{"formula": "GeSc2Te4", "sg": "I-4m2", "xc": "MACE-MPA-0 (machine-learned potential)", "remark": "without LO-TO splitting", "ω_max(Γ) [1/cm]": 186}
{"formula": "SnPbSr2O6", "sg": "C2/m, No. 12", "xc": "MACE-MPA-0 (machine-learned potential)", "remark": "without LO-TO splitting", "ω_max(Γ) [1/cm]": 650}
{"formula": "GaScY6N8", "sg": "C2/m, No. 12", "xc": "PET-OMat-S+D3(BJ) (machine-learned potential)", "remark": "without LO-TO splitting", "ω_max(Γ) [1/cm]": 587}
{"formula": "RuZr2HfN2", "sg": "Amm2, No. 38", "xc": "SevenNet-l3i5 (machine-learned potential)", "remark": "without LO-TO splitting", "ω_max(Γ) [1/cm]": 552}
{"formula": "Al2InScSe6", "sg": "R3, No. 146", "xc": "MACE-MPA-0 (machine-learned potential)", "remark": "without LO-TO splitting", "ω_max(Γ) [1/cm]": 266}
{"formula": "Ti2Zr3HfN6", "sg": "Cm, No. 8", "xc": "PET-OMat-S (machine-learned potential)", "remark": "without LO-TO splitting", "ω_max(Γ) [1/cm]": 544}
{"formula": "Sc3GaO6", "sg": "R3, No. 146", "xc": "PBEsol", "remark": "without LO-TO splitting", "ω_max(Γ) [1/cm]": 642}
{"formula": "Cd2SeTe", "sg": "P-4m2, No. 115", "xc": "Stillinger-Weber (force field)", "remark": "without LO-TO splitting", "ω_max(Γ) [1/cm]": 242}
{"formula": "GeSiO4", "sg": "Cmmm, No. 65", "case": "-1% uniaxial strain along [001]", "xc": "rigid-ion Morse (force field)", "remark": "without LO-TO splitting", "ω_max(Γ) [1/cm]": 1007}
{"formula": "YOCl", "sg": "P4/nmm, No. 129", "case": "on the lattice of CeOCl", "xc": "PBE", "remark": "without LO-TO splitting", "ω_max(Γ) [1/cm]": 450}
{"formula": "Al3As2Sb", "sg": "P3m1, No. 156", "case": "on the lattice of Ga3As2Sb", "xc": "PET-MAD-S 1.6 (machine-learned potential)", "remark": "without LO-TO splitting", "ω_max(Γ) [1/cm]": 371}
{"formula": "In2Sc2YN5", "sg": "Imm2, No. 44", "case": "+2% biaxial strain in the (001) plane", "xc": "LDA", "remark": "without LO-TO splitting", "ω_max(Γ) [1/cm]": 594}
{"formula": "TiSrO3", "sg": "R3m, No. 160", "xc": "rigid-ion Morse (force field)", "remark": "doubtful; without LO-TO splitting", "ω_max(Γ) [1/cm]": 689, "lab value": "TiSrO3 (cubic perovskite, Pm-3m): highest zone-centre phonon 546 cm⁻¹ (earlier experimental reports)"}
{"formula": "CdCl2-type NiCl2", "case": "+1% biaxial strain in the (0001) plane", "xc": "LDA", "remark": "without LO-TO splitting", "ω_max(Γ) [1/cm]": 283}
{"formula": "rutile TiO2", "case": "+1.5% biaxial strain in the (001) plane, other dimensions held", "xc": "GFN1-xTB (tight binding)", "remark": "without LO-TO splitting", "ω_max(Γ) [1/cm]": 633, "lab value": "unstrained TiO2 (rutile, P42/mnm): highest zone-centre phonon 826 cm⁻¹ (Raman-active B2g mode)"}
{"formula": "MoHfO5", "sg": "C2/m, No. 12", "xc": "PBEsol", "remark": "without LO-TO splitting", "ω_max(Γ) [1/cm]": 950}
{"formula": "RbAgBrI", "sg": "R3m", "xc": "MACE-MPA-0 (machine-learned potential)", "remark": "without LO-TO splitting", "ω_max(Γ) [1/cm]": 99}
{"formula": "rock salt InTe", "case": "at 0.5 GPa", "xc": "r2SCAN", "remark": "without LO-TO splitting", "ω_max(Γ) [1/cm]": 85}
{"formula": "Ni2RuIrZr2Si4", "sg": "C222, No. 21", "xc": "PET-OMat-S (machine-learned potential)", "remark": "without LO-TO splitting", "ω_max(Γ) [1/cm]": 499}
{"formula": "Sn2ZrBa3O9", "sg": "P4/mmm, No. 123", "xc": "MACE-MPA-0 (machine-learned potential)", "remark": "without LO-TO splitting", "ω_max(Γ) [1/cm]": 657}
{"formula": "rock salt CaS", "sg": "Fm-3m, No. 225", "case": "+2% uniaxial strain along [001]", "xc": "PBE", "remark": "without LO-TO splitting", "ω_max(Γ) [1/cm]": 222, "lab value": "unstrained CaS (Fm-3m): highest zone-centre phonon 229 cm⁻¹ (single crystal, infrared reflection)"}
{"formula": "Zn5Se2Te3", "sg": "I-4m2, No. 119", "xc": "PET-OMat-S+D3(BJ) (machine-learned potential)", "remark": "without LO-TO splitting", "ω_max(Γ) [1/cm]": 222}
{"formula": "In4PSb3", "sg": "P3m1, No. 156", "xc": "PBE+D3(BJ)", "remark": "without LO-TO splitting", "ω_max(Γ) [1/cm]": 291}
{"formula": "HfZrMo4N6", "sg": "P3m1", "xc": "PET-OMat-S (machine-learned potential)", "remark": "without LO-TO splitting", "ω_max(Γ) [1/cm]": 776}
{"formula": "rock salt NaBr", "xc": "r2SCAN", "remark": "without LO-TO splitting", "ω_max(Γ) [1/cm]": 141, "lab value": "NaBr (Fm-3m): highest zone-centre phonon 135 cm⁻¹ (film, far-infrared transmission)"}
{"formula": "alpha-Ga", "case": "at 8 GPa", "xc": "PET-OMat-S (machine-learned potential)", "remark": "without LO-TO splitting", "ω_max(Γ) [1/cm]": 273, "lab value": "Ga (Cmce) at ambient pressure: highest zone-centre phonon 246 cm⁻¹ (Raman scattering)"}
{"formula": "VNi2Sb", "sg": "Fm-3m, No. 225", "xc": "PBE", "remark": "without LO-TO splitting", "ω_max(Γ) [1/cm]": 186}
{"formula": "GaPdLiCl6", "sg": "P-31c, No. 163", "xc": "PET-MAD-S 1.6 (machine-learned potential)", "remark": "without LO-TO splitting", "ω_max(Γ) [1/cm]": 293}
{"formula": "ZrNCl", "case": "ultrathin sheet, -1.5% uniaxial strain in its plane, at right angles to a shortest lattice vector", "xc": "r2SCAN", "remark": "without LO-TO splitting", "ω_max(Γ) [1/cm]": 663}
{"formula": "Sn2ZnCuO6", "sg": "R3, No. 146", "xc": "SevenNet-l3i5 (machine-learned potential)", "remark": "without LO-TO splitting", "ω_max(Γ) [1/cm]": 556}
{"formula": "Bi3Sb5", "sg": "R3m, No. 160", "xc": "PET-OMat-S+D3(BJ) (machine-learned potential)", "remark": "without LO-TO splitting", "ω_max(Γ) [1/cm]": 144}
{"formula": "HfSSe", "sg": "C2/m", "xc": "PBE+D3(BJ)", "remark": "without LO-TO splitting", "ω_max(Γ) [1/cm]": 309}